Simulation summary

Within r2SCAN+rVV10, CaMn(BO3)2 in R-3 is found to have a volume per atom of 9.9 Å3/atom. Within r2SCAN+rVV10, K8Hg2In5VTe16 in Cmm2 is found to have a volume per atom of 33.4 Å3/atom. Within r2SCAN meta-GGA, Li2 O7 S2 in Pnma, no. 62 is found to have a volume per atom of 11.9 Å3/atom. Within r2SCAN meta-GGA, Co3 V1 in Pm-3m, no. 221 is found to have a volume per atom of 10.8 Å3/atom. Experiment gives Co3 V1 (P6/mmm) a volume of 11.21 Å³/atom (diffraction). Within r2SCAN meta-GGA, P1 Pt14 Te13 in R3, no. 146 is found to have a volume per atom of 23.5 Å3/atom. Within r2SCAN+rVV10, K1 Sc6 Se3 Te6 in P-31m, no. 162 is found to have a volume per atom of 30.4 Å3/atom. Within BEEF-vdW, Re1 V2 in I4/mmm, no. 139 is found to have a volume per atom of 13.8 Å3/atom. Within r2SCAN meta-GGA, O26 Sr23 in P4/mmm, no. 123 is found to have a volume per atom of 16.8 Å3/atom. HfZrO4 in C2/m was studied in r2SCAN meta-GGA, where its volume per atom equals 14.2 Å3/atom. Within r2SCAN meta-GGA, Sc3Mo4N8 in P63/mmc is found to have a volume per atom of 10.7 Å3/atom. Within r2SCAN+U, Bi1 Co1 O4 in I41md, no. 109 is found to have a volume per atom of 11.8 Å3/atom. Within r2SCAN+rVV10, As1 Ge1 Sn1 in R-3m, no. 166 is found to have a volume per atom of 25.8 Å3/atom. CrZr15O6N18 in R3 (no spin) was studied in r2SCAN meta-GGA, where its volume per atom equals 12.9 Å3/atom. Within r2SCAN meta-GGA, O13 Si3 Sr1 Y4 in P21/m, no. 11 is found to have a volume per atom of 12.7 Å3/atom. Cl5 Tl1 Zn2 in Fd-3m, no. 227 was studied in r2SCAN+rVV10, where its volume per atom equals 27.3 Å3/atom. Na8GdGa6Ge5O24(CH4)(BH4) in P2, no. 3 was studied in r2SCAN meta-GGA, where its volume per atom equals 14.7 Å3/atom. Ru1 Si1 Sr1 in P4/nmm, no. 129 was studied in r2SCAN meta-GGA, where its volume per atom equals 25.5 Å3/atom. Ag1 Cl1 Cs1 Rb1 Se1 in Cmc21, no. 36 was studied in optB86b-vdW, where its volume per atom equals 33.9 Å3/atom. Within r2SCAN meta-GGA, Ba2 O6 Te1 Zn1 in Fm-3m, no. 225 is found to have a volume per atom of 13.5 Å3/atom. Within r2SCAN meta-GGA, Ba1 O7 Sr1 Ta2 in Immm, no. 71 is found to have a volume per atom of 14.4 Å3/atom. Experiment gives it a volume of 14.35 Å³/atom (diffraction). Within HSE06 hybrid DFT, Bi1 O4 Sb1 in Pnna, no. 52 is found to have a volume per atom of 13.4 Å3/atom. Experiment gives Bi1 O4 Sb1 (C2/c) a volume of 12.86 Å³/atom (293 K, diffraction). Within r2SCAN meta-GGA, C5 Ga1 Sb1 Ti6 in P3m1, no. 156 is found to have a volume per atom of 12.3 Å3/atom. Within r2SCAN meta-GGA, In31TcO31N in Cm is found to have a volume per atom of 18.2 Å3/atom. B4 Ca1 Mo1 in Pbam, no. 55 was studied in r2SCAN meta-GGA, where its volume per atom equals 10.6 Å3/atom.